Formula & Symmetry & Case & Functional & Remark & Highest optical phonon frequency at Γ [cm⁻¹] & experimental value \\
\hline
CdMg2Se2Te & #36 & - & r2SCAN meta-GGA & without LO-TO splitting & 290 & - \\
Bi4Te3O4 & #38 & - & DFT (PBEsol) & without LO-TO splitting & 368 & - \\
tungstenite (tungsten(IV) sulfide) & #194 & -4.5% [1-100] uniaxial strain & rev-vdW-DF2 & without LO-TO splitting & 437 & WS2 (P63/mmc): highest zone-centre phonon = 438 cm⁻¹ (at 300 K, by infrared reflectance, on a pressed pellet) \\
Sr2MgBN3 & #123 & - & MACE-MPA-0 (machine-learned potential) & without LO-TO splitting & 1753 & - \\
AgHS & #39 & (100) in-plane biaxial strain of +1.5%, no out-of-plane cell relaxation & HSE06+D3 & without LO-TO splitting & 2582 & - \\
LaPd4Zn2 & #139 & - & PET-OMat-S (machine-learned potential) & without LO-TO splitting & 192 & - \\
Cu2MoBr6 & R-3 & - & HSE06+D3(BJ) & without LO-TO splitting & 234 & - \\
CdZn3S3Te & #8 & +1.5% [100] uniaxial strain & DFT (PBEsol) & without LO-TO splitting & 300 & - \\
V4GaGe & #123 & (001) in-plane biaxial strain of +2%, no out-of-plane cell relaxation & DFT (PBEsol) & without LO-TO splitting & 319 & - \\
TaRh2Ni & #123 & - & DFT-LDA & without LO-TO splitting & 241 & - \\
Mg2SrS3 & #164 & - & WC & without LO-TO splitting & 359 & - \\
dihafnium nitride & #164 & - & HSE06 hybrid DFT & without LO-TO splitting & 513 & - \\
Au5Cu & P4/mmm & - & r2SCAN meta-GGA & without LO-TO splitting & 190 & - \\
RbBrF2 & #166 & under biaxial strain of -0.75% in the (0001) plane & r²SCAN+D3(BJ) & without LO-TO splitting & 460 & - \\
TiSiC2 & #115 & +2% [001] uniaxial strain & r2SCAN meta-GGA & without LO-TO splitting & 824 & - \\
YAgOS & #166 & - & MACE-MPA-0 (machine-learned potential) & without LO-TO splitting & 462 & - \\